Simulation summary

Ir5Ru (P4/mmm) | r2SCAN | interband contribution to ε2 at 3 eV 20 | interband contribution to ε2 at 5 eV 6.6
CaY2As2 (P4/mbm) | r2SCAN | CIE L* 68 | a* value -2 | CIE 1976 b* coordinate 8 | chroma in the CIE L*a*b* colour space 8
Cr3LaO12Ti4 (Im-3) | r2SCAN+U | interband contribution to ε2 at 3 eV 0.91 | interband contribution to ε2 at 5 eV 6.8
CuGe4Ho2O12 (P-1) | r2SCAN+U | total magnetization excluding 4f moments 1 μB per formula unit | magnetisation excluding the 4f contribution 0.047 T
ZrIn2 (Cmmm) | r2SCAN | formation energy -0.40 eV atom⁻¹ [experiment: ZrIn2 (I41/amd): formation enthalpy -114.6 kJ/mol (298 K, drop solution calorimetry in liquid aluminium)]
Cr8P5 (Amm2) | r2SCAN | Cr 3d orbital occupancy per atom 5.1 | occupied Cr 3d band centre relative to EF -2.28 eV | P 3p orbital occupancy per atom 3.8 | occupied P 3p band centre relative to EF -4.49 eV
Ga5Mg6Sn (Immm) | r2SCAN | volume per atom 19.3 Å^3/atom
IrLa6Sn2 (P-62m) | r2SCAN | ħω_p 1.29 eV | square root of the mean-square Fermi velocity 1.40 ×10⁵ m/s | product of resistivity and mean free path 46.1 ×10⁻¹⁶ Ω m² | smallest principal plasma frequency 1.20 eV | max. plasma freq. 1.46 eV | ρλ along the most favorable axis 36.1 ×10⁻¹⁶ Ω m²
AgBi5S8 (F-43m) | r2SCAN shifted to the HSE06 gap+SOC | optical absorption coefficient for vertical transitions at a wavelength of 589 nm 20 per μm | ideal PCE at 0.5 μm absorber thickness (direct transitions only) 27.2 %
Ti3SbN (C2/m) | r2SCAN | average partial charge on titanium by Bader partitioning 1.06 e | average partial charge on antimony by Bader partitioning -1.24 e | average partial charge on nitrogen by Bader partitioning -1.95 e
C2H6N4S (C2/c) | r2SCAN+rVV10 | average Bader volume per C atom 5.6 Å³ | average Bader volume per H atom 3.0 Å³ | average Bader volume per N atom 15.4 Å³ | average Bader volume per S atom 29.3 Å³
Ir2Pd3 (R-3m) | r2SCAN | interband contribution to ε2 at 0.5 eV 166 | interband contribution to ε2 at 0.75 eV 131 | interband contribution to ε2 at 1 eV 97 | interband contribution to ε2 at 1.25 eV 49 | interband contribution to ε2 at 1.5 eV 34 | interband contribution to ε2 at 2 eV 24
CuF4Hg (I4/mcm) | r2SCAN+U | formation energy -1.75 eV atom⁻¹
GeTe4Zr (Cmc2_1) | r2SCAN+rVV10 | band gap pressure coefficient -83.6 meV/GPa | theoretical volumetric deformation potential of the energy gap 2.14 eV | theoretical aV (lowest direct gap) 2.66 eV | inverse volume compressibility 25.6 GPa
Hf2PdZn (P4/mmm) | r2SCAN | G 39.4 GPa | elastic modulus (E) 108 GPa | Poisson coefficient 0.37 | density ρ 12.3 g/cc | inverse volume compressibility 142 GPa | AU 0.90
C14H20Co3N22O10 (P-1) | r2SCAN+rVV10 | N 2p orbital occupancy per atom 2.8 | N 2p-band center vs. VBM (occupied states) -5.62 eV | H 1s orbital occupancy per atom 0.6 | H 1s-band center vs. VBM (occupied states) -6.80 eV